First-principles data

Al2IrMg4Pt [P-6m2], (11-20)-oriented surface, 8.6 Å film by PET-OMat-S (machine-learned potential) → γ_surf 1.19 J/m2
SrMgIn3 [I-4m2], (100) surface, 4.7 Å film by WC → γ_surf 0.77 J/m2
CNSn2Zr4 [P-3m1], (11-20)-oriented surface, 6.6 Å film by DFT-r2SCAN → density of states N(E) averaged over approximately E_F ± 0.2 eV 0.598 states/eV per atom
MgPt2SrZn [I-4m2], (100)-oriented surface, 8.3 Å film by DFT-HSE06 (remark: doubtful: it includes the strain energy of another functional's geometry) → γ_surf 1.04 J/m2
Sc3PTe [P21/m], Br substituting for Te, 1 in 6 by r2SCAN+SOC → density of states N(E) averaged over approximately E_F ± 0.4 eV 0.753 states/eV per atom
RuSiTi [P-62m] by SG4 → cell volume per atom 14.0 Å³ per atom [experiment: RuSiTi (Ima2): volume 14.16 Å³/atom (diffraction)]
Co6Mn5Si [Immm], (001)-oriented surface, 11.9 Å film by DFT-PBEsol → density of states N(E) averaged over approximately E_F ± 0.2 eV 0.960 states/eV per atom, spin polarisation of the electronic states near the Fermi level 38.01 %, largest local magnetic moment (spin contribution) 3.256 Bohr magnetons
Ni2Pd [P-3m1], (10-10)-oriented surface, 6.7 Å film by EAM (force field) → γ_surf 1.71 J/m2
Li2SiZn [P6_3/mmc] by DFT-r2SCAN → unit-cell parameter a 4.186 Å, c-axis lattice parameter 8.229 Å, mass per unit volume 2.854 g/cc, mean nearest-neighbour (NN) spacing 2.573 Å, shortest interatomic distance 2.417 Å [experiment: a = 4.246, c = 8.224 Å (X-ray diffraction)]
Ga3Al2AsNP3 [C2221] by DFT-PBEsol → cell volume per atom 18.3 Å³ per atom
GaIr2Ta [I4/mmm] by r2SCAN-L → density of states N(E) averaged over approximately E_F ± 0.2 eV 0.245 states/eV per atom, average band velocity magnitude at E_F 3.993 10⁵ m/s
Mo2S4Se3TeV2 [Pm] by PBEsol+DMFT → max. long-lived d moment (PM state) 0.574 Bohr magnetons, highest instantaneous on-site magnetic moment of the d electrons 1.862 Bohr magnetons, quasiparticle mass enhancement 1.539
BaPdGeSi2 [I4mm] by MACE-MPA-0 (machine-learned potential) → B_0 78 GPa
Fe2CoPt3 [Cmmm] by PBEsol+DMFT → max. long-lived d moment (PM state) 2.749 Bohr magnetons, highest instantaneous on-site magnetic moment of the d electrons 2.927 Bohr magnetons
Ir4MgSc5 [P4/mmm], (110)-oriented surface, 4.4 Å film by r2SCAN+D3(BJ) → γ_surf 1.82 J/m2
In4Rh5Zr [P4/mmm], (110)-oriented surface, 6.9 Å film by DFT-r2SCAN → theoretical bandgap energy 0.00 eV